{"formula": "Ru2CrGe", "sg": "Fm-3m", "xc": "r2SCAN meta-GGA", "bulk modulus B_0 [GPa]": 251}
{"formula": "orthorhombic IrAu3Zn4", "sg": "Pmm2, No. 25", "xc": "r2SCAN meta-GGA", "bulk modulus B_0 [GPa]": 149}
{"formula": "orthorhombic CsTl2VO4", "sg": "Imm2, No. 44", "xc": "r²SCAN+rVV10", "bulk modulus B_0 [GPa]": 29}
{"formula": "hexagonal Ca2EuPt3P3", "sg": "P-62m, No. 189", "xc": "r²SCAN+rVV10", "bulk modulus B_0 [GPa]": 105}
{"formula": "MgZrN2", "sg": "R-3m", "xc": "DFT (PBE)", "bulk modulus B_0 [GPa]": 177}
{"formula": "hexagonal molybdenum dinitride", "sg": "P6_3/mmc, No. 194", "measured": "MoN2 (3-layer polytype, R3m): bulk modulus = 77 GPa (powder, 300 K, synchrotron XRD in diamond-anvil cell)", "xc": "DFT (PBE)", "bulk modulus B_0 [GPa]": 327}
{"formula": "tetragonal NaPt7Zn4", "sg": "I4/mmm, No. 139", "xc": "r2SCAN meta-GGA", "bulk modulus B_0 [GPa]": 183}
{"formula": "AgBi(CO3)2", "sg": "R-3", "xc": "r²SCAN+rVV10", "bulk modulus B_0 [GPa]": 75}
{"formula": "hexagonal Hf5Ga3", "sg": "P6_3/mcm, No. 193", "xc": "DFT (PBE)", "bulk modulus B_0 [GPa]": 119}
{"formula": "tetragonal cerium(IV) silicate", "sg": "I4_1/amd, No. 141", "measured": "bulk modulus = 171 GPa (zircon, powder, 300 K, high-pressure synchrotron XRD)", "xc": "DFT (PBE)", "bulk modulus B_0 [GPa]": 147}
{"formula": "orthorhombic Li4BN2H", "sg": "Immm, No. 71", "case": "no spin", "xc": "r2SCAN meta-GGA", "bulk modulus B_0 [GPa]": 61}
{"formula": "tetragonal ThPaC2", "sg": "I4_1/amd, No. 141", "xc": "r2SCAN meta-GGA", "bulk modulus B_0 [GPa]": 158}
{"formula": "Pt2Pb3", "sg": "P63/mmc", "xc": "r2SCAN meta-GGA", "bulk modulus B_0 [GPa]": 91}
{"formula": "hexagonal LaCuZn", "sg": "P6_3/mmc, No. 194", "case": "no spin", "xc": "r2SCAN meta-GGA", "bulk modulus B_0 [GPa]": 61}
{"formula": "In2HfCl6", "sg": "P21/c", "xc": "r²SCAN+rVV10", "bulk modulus B_0 [GPa]": 18}
{"formula": "perovskite-type GdRh3B", "xc": "r2SCAN meta-GGA", "bulk modulus B_0 [GPa]": 192}
{"formula": "Ho5O5Br3Cl2", "sg": "C2/m", "xc": "r²SCAN+rVV10", "bulk modulus B_0 [GPa]": 42}
{"formula": "trigonal BiAl2AsO6", "sg": "P-3, No. 147", "xc": "r²SCAN+rVV10", "bulk modulus B_0 [GPa]": 52}
{"formula": "orthorhombic EuCuSn2", "sg": "Cmcm, No. 63", "xc": "r2SCAN meta-GGA", "bulk modulus B_0 [GPa]": 57}
{"formula": "LiNi3B2", "sg": "P6222", "xc": "r2SCAN meta-GGA", "bulk modulus B_0 [GPa]": 195}
{"formula": "rhombohedral SmScP2", "sg": "R-3m, No. 166", "xc": "r2SCAN meta-GGA", "bulk modulus B_0 [GPa]": 93}
{"formula": "NiBeB", "sg": "Pnma", "case": "no spin", "xc": "r2SCAN meta-GGA", "bulk modulus B_0 [GPa]": 192}
{"formula": "triclinic Ag17Te2", "sg": "P-1, No. 2", "xc": "r²SCAN+rVV10", "bulk modulus B_0 [GPa]": 80}
{"formula": "tetragonal NiSiP2", "sg": "P-4m2, No. 115", "xc": "r2SCAN meta-GGA", "bulk modulus B_0 [GPa]": 118}
{"formula": "RbK3Pt2C4", "sg": "P3m1", "xc": "r²SCAN+rVV10", "bulk modulus B_0 [GPa]": 45}
{"formula": "Eu2I3Cl", "sg": "Pmc21", "xc": "r²SCAN+rVV10", "bulk modulus B_0 [GPa]": 32}
{"formula": "monoclinic Au5Hg2P6", "sg": "C2/m, No. 12", "xc": "r²SCAN+rVV10", "bulk modulus B_0 [GPa]": 90}
{"formula": "SrRu2Si2", "sg": "I4/mmm", "case": "no spin", "xc": "DFT (PBE)", "bulk modulus B_0 [GPa]": 76}
{"formula": "cubic Li2AgBi", "sg": "F-43m, No. 216", "xc": "r2SCAN meta-GGA", "bulk modulus B_0 [GPa]": 44}
{"formula": "tetragonal Ba2Al5Si3", "sg": "P4mm, No. 99", "case": "no spin", "xc": "r2SCAN meta-GGA", "bulk modulus B_0 [GPa]": 49}
{"formula": "rhombohedral RbTaBr6", "sg": "R-3, No. 148", "xc": "r²SCAN+rVV10", "bulk modulus B_0 [GPa]": 15}
{"formula": "CuGaSiSe4", "sg": "I-4", "xc": "r²SCAN+rVV10", "bulk modulus B_0 [GPa]": 54}